First-principles data

| compound | symmetry | system | method | remark | result | experiment |
|---|---|---|---|---|---|---|
| Ca2CuO2Cl | R-3m | (10-17) surface | r2SCAN+rVV10 | - | surface energy σ 0.84 J/m^2 | - |
| CoSbS | P213, No. 198 | - | r2SCAN+rVV10 | - | ΔHf -0.39 eV/atom | - |
| Eu2AsI | R-3m | - | DFT-r2SCAN | - | phonon mean free path at which the normalized cumulative κL reaches 0.5 (BTE with r2SCAN, T = 300 K) 24.5 nm; 4ph scattering rate Γ_4ph normalised by the total rate for heat-carrying modes at 300 K (BTE with r2SCAN force constants) 20.0 % | - |
| La2GdSi2 | P4/mbm | (221) surface | DFT-r2SCAN | - | surface energy σ 1.12 J/m^2 | - |
| Ca3Zr2O7 | Cmcm | - | Meep, on r2SCAN with the gap of HSE06 | - | ER of the wire-grid polarizer (WGP) at 193 nm 14.8 dB; wire-grid polarizer transmittance at 193 nm 28 % | - |
| B2 PtAl | - | - | DFT-r2SCAN | - | D_calc 12.79 g/cc; energy relative to competing phases 126 meV/atom; cohesive energy Ec 5.62 eV/atom; density of states at the Fermi energy 0.31 per eV per atom | PtAl (P213): density 12.8 g/cm³ (X-ray) |
| Sr4Al6O12Te | I-43m, No. 217 | - | DD-r2SCANH with spin-orbit coupling | - | computed bandgap 4.98 eV | - |
| Mg3Nb2O8 | Cmce, No. 64 | - | DFT-HSE06 | - | computed min. direct gap 6.18 eV | - |
| NaV3(SO4)2(OH)6 | R-3m | - | r2SCAN+U | - | G 39 GPa; modulus of elasticity 97 GPa | - |
| Sc3HfO | Pm-3m, No. 221 | - | DFT-PBEsol | - | G 36 GPa; modulus of elasticity 97 GPa | - |
| Ta5Ga2C3 | R-3m, No. 166 | - | r2SCAN, quasi-harmonic to first order | - | r2SCAN-calculated average linear thermal expansivity at T = 300 K 6.9 10⁻⁶/K; average linear thermal expansion coefficient from 300 to 1000 K calculated with r2SCAN 7.75 10⁻⁶/K; Grüneisen γ (300 K, r²SCAN) 1.85; isochoric temperature derivative of pressure at 300 K from r2SCAN 4.63 MPa/K | - |
| Ba2HfO4 | I4/mmm, No. 139 | - | an optimally tuned hybrid (PBE-based) | - | tuned fraction of short-range exact exchange 24.1 %; quadratic spread of the Wannier function used to tune the functional 1.62 Å² | - |
| Ba3Hf2O7 | I4/mmm, No. 139 | - | B3LYP | - | high-frequency dielectric constant 3.90; min. optical phonon freq. (Γ point) 64 cm⁻¹; maximum zone-center phonon frequency with LO-TO splitting 668 cm⁻¹ | - |
| Ca2NH | Fd-3m, No. 227 | - | DFT-r2SCAN | - | D_calc 2.48 g/cc; energy relative to competing phases -44 meV/atom; cohesive energy Ec 3.77 eV/atom | - |
| Y2HfO5 | Cmcm, No. 63 | - | DFT-HSE06 | - | mean atomic volume 15.4 Å³ per atom | - |
| Pb3SnO8 | Immm, No. 71 | (0 0 1) surface | DFT-r2SCAN | - | IP 7.39 eV | - |
| NbO2F | Cc, No. 9 | - | DFT-r2SCAN | - | κL along a at 300 K (BTE, r2SCAN) 3.05 W/m-K; BTE-calculated b-direction phonon thermal conductivity κph at 300 K in r2SCAN 3.05 W/m-K; c-axis lattice thermal conductivity at 300 K from the Boltzmann transport equation with r2SCAN 3.81 W/m-K; phonon mean free path at which the normalized cumulative κL reaches 0.5 (BTE with r2SCAN, T = 300 K) 4.2 nm; average LTC at 300 K excluding isotope scattering, from r2SCAN Boltzmann transport calculations 3.31 W/m-K; 4ph scattering rate Γ_4ph normalised by the total rate for heat-carrying modes at 300 K (BTE with r2SCAN force constants) 16.0 % | - |
| melilite-type Na2LiBe2F7 | - | - | DFT-r2SCAN | - | computed min. direct gap 8.33 eV | - |
| Ni7Ge4 | Imm2, No. 44 | - | DFT-r2SCAN | - | mean atomic volume 12.0 Å³ per atom | - |
| Zintl phase NaTl | - | - | DFT-r2SCAN | - | G 9 GPa; modulus of elasticity 25 GPa | - |
| NiRuSe4 | P21/c, No. 14 | - | DFT-r2SCAN | - | net magnetic moment μ 0.00 μB/atom | - |
| perovskite NaMoO3 | - | - | r2SCAN, from the optical spectrum | - | conduction-electron plasma energy 5.19 eV | - |
| zincblende BePo | - | temperature: 300 | Boltzmann equation in the hybrid HSE06 | - | average κL at 300 K (HSE06, BTE) 57.24 W/m-K; κL along the lowest-κ direction at 300 K (HSE06, BTE) 57.24 W/m-K; max/min LTC anisotropy at 300 K (DFT-HSE06 + BTE) 1.00; HSE06-BTE average phonon linewidth normalized by frequency at 300 K 0.50 %; coherence fraction κC/κL at 300 K (HSE06, BTE) 0.00 % | - |
| TaBSe | Cmcm, No. 63 | - | DFT-r2SCAN | - | computed bandgap 0.00 eV | - |
| BiSbTe3 | P21/m | - | DFT-HSE06 | - | computed bandgap 0.66 eV | - |
| ordered MgSe0.8S0.2 | Immm, No. 71 | (1 0 5) surface | DFT-r2SCAN | - | IP 5.64 eV | - |
| Nb2AuAl3 | P4/mmm, No. 123 | - | DFT-r2SCAN | - | G 52 GPa; modulus of elasticity 141 GPa | - |
| BaSrNb2O6 | P4/mmm, No. 123 | element: O | r2SCAN, with a core hole | - | mean O 1s core-level binding energy from core-hole calculations 531.04 eV; site-to-site spread in O 1s binding energy (max − min) 0.13 eV | - |
| zircon-type GdVO4 | - | - | r2SCAN+U | - | mean atomic volume 13.8 Å³ per atom | volume 13.86 Å³/atom (293 K, diffraction) |
| defect chalcopyrite ZnGa2Se4 | - | - | DFT-r2SCAN | - | maximum directional lattice thermal conductivity at 300 K from the Boltzmann transport equation with r2SCAN 10.78 W/m-K | - |
| pyrophanite (MnTiO3) | R-3, No. 148 | temperature: 300, mass of: Mn, mass: 35.0 | Boltzmann equation in r2SCAN+U, with Mn's mass set to 35 | without scattering by spins | b-axis κL at 300 K (r2SCAN+U, phonon BTE, one element's mass altered) 9.64 W/m-K; lattice thermal conductivity along the c axis at 300 K (BTE, r2SCAN+U, one element's mass altered) 7.68 W/m-K | - |
| Sc2NiIn8 | P4/mmm, No. 123 | - | DFT-r2SCAN | - | G 27 GPa; modulus of elasticity 71 GPa | - |